First-principles data

| Compound | Symmetry | System | Method | V/N [Å³ per atom] | expt. |
|---|---|---|---|---|---|
| Pt3Pr7 | P63mc | - | r2SCAN | 30 | - |
| matlockite-type strontium chloride fluoride | P4/nmm | - | r²SCAN+rVV10 | 19 | volume = 19.74 Å³/atom (diffraction) |
| alpha-PbO2-type GeO2 | Pbcn | - | r²SCAN+rVV10 | 9 | GeO2 (P42/mnm): volume = 9.21 Å³/atom (diffraction) |
| orthorhombic TiYO3 | - | - | r2SCAN | 12 | volume = 11.55 Å³/atom (293 K, diffraction) |
| CdRb2GeSe4 | I-42m | - | r2SCAN | 30 | - |
| α-dicobalt silicate | - | - | r2SCAN | 10 | volume = 10.51 Å³/atom (2 K, diffraction) |
| C4O8N8Cl4 | P21/c | - | r²SCAN+rVV10 | 14 | volume = 14.42 Å³/atom (150 K, diffraction) |
| LaTiSbO6 | P312 | - | HSEsol | 13 | - |
| Fe4Zr4Si7 | I4/mmm | - | r2SCAN | 14 | volume = 14.46 Å³/atom (diffraction) |
| Rb2Zr3Te6 | C2/m | - | r2SCAN | 35 | - |
| MgKP | P4/nmm | - | r²SCAN+rVV10 | 25 | - |
| InScTe3 | R-3m | no spin | r2SCAN | 35 | - |
| Cu2ZnSnTe2Se2 | C2 | - | HSE06 | 26 | - |
| SnAlSrH | P3m1 | - | r²SCAN+rVV10 | 22 | - |
| Nb5Sr4O15 | C2/m | - | r2SCAN | 13 | - |
| Ta8Mo | I4/mmm | - | r2SCAN | 18 | - |
| Be4CdTe5 | I-4m2 | - | r2SCAN | 25 | - |
| Tl4PbSe3 | I4/mcm | - | r²SCAN+rVV10 | 28 | - |
| V3Ga2N | P4132 | - | r2SCAN | 12 | - |
| Al18Ga6Co3F | P-6 | no spin | r2SCAN | 16 | - |
| AuSiP | R3m | - | r2SCAN | 20 | - |
| CuZn2As2O8 | P-1 | - | HSE06 | 12 | volume = 12.06 Å³/atom (diffraction) |
| Ti6C5H | C2/m | - | r2SCAN | 10 | - |
| Ca7NbSi4O17F | Pc | - | r2SCAN | 13 | volume = 13.07 Å³/atom (diffraction) |
| MnLiSiO4 | Cmcm | - | r2SCAN | 10 | - |
| Na6SrBr8 | Fm-3m | - | r²SCAN+rVV10 | 28 | - |
| Zr16BeBC8O6 | P2/m | no spin | r2SCAN | 13 | - |
| Ag2Ta3N | P4132 | - | r2SCAN | 15 | - |
| Fe3Mn | P4/mmm | - | r2SCAN | 12 | - |
| PdBr2F | Immm | - | HSE06+D3 | 21 | - |
| MoTe6O6F30 | P-1 | - | r²SCAN+rVV10 | 13 | - |
| thallium hexafluorogermanate (Tl2GeF6) | P-3m1 | - | r2SCAN | 16 | - |